Calculated properties

MACE-MPA-0 (machine-learned potential) run on Sn2ZnMg3O8 in R-3m, No. 166 finished: ΔHf = -2.2 eV atom⁻¹
LDA run on vacancy-ordered double perovskite TiK2Cl6 finished: ΔHf = -2.1 eV atom⁻¹; vs lab value: formation enthalpy -1747 kJ/mol
r2SCAN run on wurtzite GaN (remark: doubtful: it includes the strain energy of another functional's geometry) finished: ΔHf = -0.6 eV atom⁻¹; vs lab value: formation enthalpy -160 kJ/mol, or -0.81 eV/atom (298 K, thermochemical tables)
RPBE run on Cr2WTiC2 in P4mm, No. 99 (remark: doubtful: it includes the strain energy of another functional's geometry) finished: ΔHf = -0.3 eV atom⁻¹